DFT results

CaIrO3-type magnesium metagermanate, cobalt substitutional on germanium (Co_{Ge}), on 1 of 6 sublattice sites
functional: HSE
calculated widest DOS gap near the Fermi level EF: 2.665 eV
calculated E_gap (HOMO-LUMO): 2.665 eV
total spin moment per cell: 1 μB
max. atomic spin moment ms: 0.986 μB
experiment: undoped MgGeO3 (Pbca): optical gap = 5.68 eV (polycrystal, 295 K, diffuse reflectance)